Calculated properties

Mg2PBr in R3m, -2% biaxial strain in the (11-20) plane by DFT (PBE) → volume 27.6 Å³ per atom
β-tin-type InSb in I-4m2, ε_biax = +1% in the (001) plane by DFT (r2SCAN) → strain normal to the (001) plane -0.818 %
TaWN2 in Cm by DFT (PBEsol) → energy of formation -0.52 eV per atom
hexagonal BeLa2Sb2Te in P-6m2 by DFT (r2SCAN) → mean electron mass 0.58 electron masses
CrF2 in P21/c, +1.5% uniaxial strain along [100] by DFT (r2SCAN) (remark: doubtful) → hole mass (harmonic mean over directions) 5.423 m_e
rhombohedral BiCdPSn in R3m by PET-OMAD-S (machine-learned potential) → energy of formation 0.03 eV per atom
trigonal Ge2SbScTe5 in P3m1 by HSE03 → calculated smallest direct gap 0.588 eV
wurtzite CdSe in P63mc, +2.4% biaxial strain in the (0001) plane by DFT (r2SCAN) → hole mass (harmonic mean over directions) 0.243 m_e, energy relative to the unstrained cell 7.836 meV/atom, mean in-plane stress, positive in tension 1.904 GPa [experiment: unstrained CdSe (P63mc): hole mass 0.6 m_e (density-of-states)]
monoclinic Ni3SbSn3 in Cm by PET-OMat-S (machine-learned potential) → lowest optical phonon at the zone centre (negative if imaginary) 91.37 cm⁻¹
tetragonal Al2CuIr in P4/mmm by PET-MAD-S 1.6 (machine-learned potential) → bulk modulus 154 GPa
trigonal PtRh2Ru3 in P3m1, ε_biax = -2% in the (0001) plane by DFT (PBE) → density of states at the Fermi level 1.131 states/eV per atom
hexagonal Mo2ReTe8Ti in P-6m2 by rev-vdW-DF2 → density of states within about 0.4 eV of the Fermi level 0.424 states/eV per atom
Mo3P in I-42m, +1.6% uniaxial strain along [100] by DFT (PBEsol) → volume 14.3 Å³ per atom [experiment: unstrained Mo3P (I-42m): volume 14.46 Å³/atom (173 K, diffraction)]
CdI2-type Se2Sn by PBE+D3(BJ) → volume 25.6 Å³ per atom [experiment: volume 25.73 Å³/atom (diffraction)]
tetragonal PbTe3Tl4 in I4/mcm, ε_biax = +2.25% in the (001) plane by DFT (r2SCAN) → lattice constant a 9.162 Å, lattice constant c 13.08 Å, density 8.517 g/cm³, mean distance to the nearest neighbour 3.218 Å, shortest distance from Tl to its first shell of neighbours 3.200 Å, longest distance from Tl to its first shell of neighbours 3.787 Å [experiment: unstrained PbTe3Tl4 (tetragonal, I4/mcm): a = 8.856 Å, density 9.161 g/cm³ (calculated from measured lattice parameters, X-ray)]
monoclinic HgS4Zn3 in Pm, (010) plane strained biaxially by +3%, remaining dimensions unchanged by DFT (r2SCAN) → calculated band gap 1.28 eV
Co2Ir2GeSi3 in Pm, on the lattice of Co2Ni2GeSi3 by DFT (PBE) → calculated band gap 0.00 eV
zinc-blende SZn, +2.4% strain applied along the [111] axis by WC → volume 19.5 Å³ per atom [experiment: unstrained SZn (F-43m): volume 19.78 Å³/atom (diffraction)]
4H-S2Sn in P63mc by DFT (PBE) (remark: doubtful: it includes the strain energy of another functional's geometry) → energy relative to the I-42d structure -63.08 meV/atom
trigonal GaIn3Se2Te2 in P3m1 by r2SCAN+D3(BJ) → volume 31.4 Å³ per atom
trigonal Al2AsP in P3m1, (10-10) plane strained biaxially by +3%, remaining dimensions unchanged by DFT (PBE) → lowest optical phonon at the zone centre (negative if imaginary) 94.02 cm⁻¹, mean electronic relative permittivity 9.078
orthorhombic O6Pb2SbV in Pmm2 by revPBE → net moment 0.12 μB per atom
orthorhombic F2Pb, (010) plane strained biaxially by +1%, remaining dimensions unchanged by DFT (PBEsol) → calculated band gap 4.27 eV [experiment: unstrained F2Pb (cubic, Fm-3m): band gap 5.0 eV]
AlBO3 in R-3c, on the lattice of GaBO3 by DFT (PBEsol) → shear modulus (Hill average) 110.7 GPa, Young's modulus (Hill average) 266.5 GPa, elastic constant C11 377.9 GPa, elastic constant C12 105.7 GPa, elastic constant C13 42.52 GPa
SnGeSe4 in P-3m1, +1.2% uniaxial strain along [0001] by r2SCAN+D3(BJ) → volume 24.8 Å³ per atom
hexagonal MoS4Ta in P-6m2 by DFT-LDA (remark: doubtful: it includes the strain energy of another functional's geometry) → energy of formation -1.24 eV per atom
tetragonal GeSi6Sn in P-42m, +2.25% strain along the [110] axis, no transverse cell relaxation by rSCAN → calculated smallest direct gap 0.309 eV
monoclinic In2N3Y in C2/c, ε_biax = -1.5% in the (001) plane by PET-MAD-S 1.6 (machine-learned potential) → volume 13.0 Å³ per atom
tetragonal CsF5Na2Ni in P4/mbm by PBE+U → net moment 0.22 μB per atom
cubic GaSnV6 in Pm-3, spin-unpolarized by PW91 → calculated band gap 0.00 eV
monoclinic CoHf2PtSi4 in Pm by MACE-MPA-0 (machine-learned potential) (remark: doubtful: it relaxed to a cell whose proportions differ from the given one's by over 8%) → bulk modulus 131 GPa
trigonal CdHgSe3Zn in P3m1 by DFT (PBEsol) → bulk modulus 55 GPa